DFT results

When BaLaS2F (space group P4/nmm) is calculated with DFT (PBEsol) (remark: without LO-TO splitting), the top zone-centre optical mode is 365 cm-1. We ran r2SCAN meta-GGA on tantalum titanium carbide (TaTiC) (space group P31m) and found that its DOS within ~0.2 eV of E_F is 0.656 states/eV per atom. When Al4CS4 (space group Cmc21) is calculated with DFT (PBEsol), the average electron effective mass is 0.32 m0. We ran DFT (PBEsol) on iron ruthenium rhodium germanide (FeRuRhGe) (space group F-43m) and found that its lowest zone-centre optic mode frequency (negative when imaginary) is 192.7 cm-1. When the Ni-Cu-In compound NiCu3In2 (space group P-3m1) is calculated with HISS, the volume per atom is 14 A^3/atom. We ran HSE06 hybrid DFT on MgCd2S2Te (space group P3m1) ((0001) plane strained biaxially by +4.5%, remaining dimensions unchanged) and found that its mean NN distance is 2.637 Å, its shortest Te–neighbor distance in the first coordination shell is 2.816 Å and its maximum distance from Te to its first-shell neighbors is 2.854 Å. Experimentally, Ca3Al2O6 (Pm-3m) at ambient pressure has a volume of 13.43 Å³/atom (diffraction). We ran PET-MAD-S 1.6 (machine-learned potential) on tricalcium aluminate (space group I4/mmm) (under 6 GPa) and found that its volume per atom is 11 A^3/atom. When In2Al2P3As (space group P-4m2) (+3% [110] uniaxial strain) is calculated with DD-r2SCANH, the calculated E_g^dir is 2.029 eV.